Computed values

[GGA-PBE] tetragonal CsKNO8Cl (space group #119) (remark: doubtful: the average over energy may be far from the value at the Fermi level itself, and can even change the other way): average DOS within approximately ±0.4 eV of the Fermi level = 0.639 states/eV per atom
[GGA-PBE] cubic strontium tantalum oxide (Sr2Ta2O7) (space group #227) (remark: without LO-TO splitting): highest optical phonon frequency at Γ = 831 cm^-1
[vdW-DF-cx] trigonal Sn2GeTe3 (space group #164), strained +3.6% in shear between [1-100] and [11-20]: computed energy gap = 0.00 eV
[GGA-PBEsol] monoclinic Ba2BiTaO6: electron effective mass m* = 0.47 m0
[LDA] cubic intermetallic ScCd2 (space group #227): average DOS within approximately ±0.2 eV of the Fermi level = 1.117 states/eV per atom
[HSE] lead sulfide (PbS), two-dimensional (2D) nanosheet, in the PbSe lattice: electron affinity χ = 2.82 eV
[r2SCAN+D3(BJ)] ilmenite-type MgSnO3: single-crystal elastic constant C33 = 251.1 GPa, single-crystal elastic constant C44 = 79.72 GPa, Poisson's ratio ν_H in the Hill approximation = 0.275, longitudinal sound velocity v_l (polycrystalline) = 7.022 km s⁻¹, transverse acoustic velocity v_T in polycrystalline form = 3.910 km s⁻¹, Debye temperature from elastic constants = 579.8 K
[PET-OMat-S (machine-learned potential)] trigonal Pb2SnSeTe2 (space group #164): single-crystal elastic constant C44 = 34.31 GPa, Poisson's ratio ν_H in the Hill approximation = 0.289, longitudinal sound velocity v_l (polycrystalline) = 3.044 km s⁻¹, transverse acoustic velocity v_T in polycrystalline form = 1.658 km s⁻¹, Debye temperature from elastic constants = 172.0 K
[GGA-PBEsol] tetragonal Ca3BN3 (space group #123), ε = +2.25% along [100], all other strain components zero: E(ε) − E(0) = 3.620 meV/atom, applied uniaxial stress (σ > 0 for tension) = 3.720 GPa
[GGA-PBEsol] orthorhombic iron nickel boride (FeNiB2) (space group #26), (001) plane strained biaxially by +1.5%: average volume per atom = 7.8 A^3/atom
[revTPSS] aluminum antimonide (AlSb), under 3 GPa pressure: average volume per atom = 28.1 A^3/atom [lab value: AlSb (F-43m) at ambient pressure: volume = 28.86 Å³/atom (diffraction)]
[HSE06@PBE] molybdenum sulfide (MoS2), two-dimensional (2D) nanosheet, biaxially strained in plane by +0.8%: electron affinity χ = 3.86 eV
[LAK] rhombohedral Cd2WGeO6 (space group #146) (remark: doubtful: it includes the strain energy of another functional's geometry): ΔE_f = -1.73 eV atom⁻¹
[PBE+D3(BJ)] hexagonal WTiS2Te2 (space group #187): magnetization M = 0.06 μ_B/atom
[optB88-vdW] tetragonal ordered ZnS0.8Se0.2 (space group #119), (001) plane strained biaxially by -2.4%: directional harmonic mean hole mass ⟨1/m_h*⟩⁻¹ = 0.363 m0, E(ε) − E(0) = 6.346 meV/atom, ⟨σ_∥⟩ (tension positive) = -2.078 GPa
[LDA] monoclinic ZrPt3Si3Ge (space group #6), under 8 GPa pressure: average DOS within approximately ±0.2 eV of the Fermi level = 0.401 states/eV per atom
[LDA] rock-salt ScAs (space group #225): average DOS within approximately ±0.2 eV of the Fermi level = 0.139 states/eV per atom, Hill-averaged shear modulus G_H = 61.20 GPa, Young's modulus E in the Hill approximation = 152.5 GPa, single-crystal elastic constant C11 = 233.5 GPa, single-crystal elastic constant C12 = 33.38 GPa, single-crystal elastic constant C44 = 43.55 GPa
[GGA-PBEsol] Cu2InAlO4 (space group C2/m): average volume per atom = 11.8 A^3/atom
[GGA-PBE] hexagonal diamond Si (space group P63/mmc): frequency of the lowest Γ-point optical mode (negative values denote imaginary frequencies) = 102.4 cm^-1
[GGA-PBE] YAlO3 (space group Imma), +1.5% uniaxial strain along [001], other dimensions held: directional harmonic mean hole mass ⟨1/m_h*⟩⁻¹ = 0.985 m0, E(ε) − E(0) = 3.020 meV/atom, applied uniaxial stress (σ > 0 for tension) = 6.154 GPa
[GGA-PBEsol] monoclinic indium gallium oxide (InGaO3) (space group #8), -2% [010] uniaxial strain: average volume per atom = 11.8 A^3/atom [lab value: unstrained InGaO3 (P63/mmc): volume = 11.42 Å³/atom (diffraction)]
[WC] CdO (space group Fm-3m) (remark: doubtful): average DOS within approximately ±0.2 eV of the Fermi level = 0.041 states/eV per atom
[GGA-PBEsol] orthorhombic zirconium oxide (ZrO2) (space group #68), in the TiO2 lattice: static relative permittivity = 30.7 [lab value: ZrO2 (phase not stated): static permittivity = 25 (gate dielectric)]
[PBE+D3] GaAlO3 (space group R3c), +2.4% uniaxial strain along [0001], other dimensions held: computed energy gap = 3.66 eV [lab value: GaAlO3 (alloy, R-3c): band gap = 6.45 eV (film, XPS energy-loss onset)]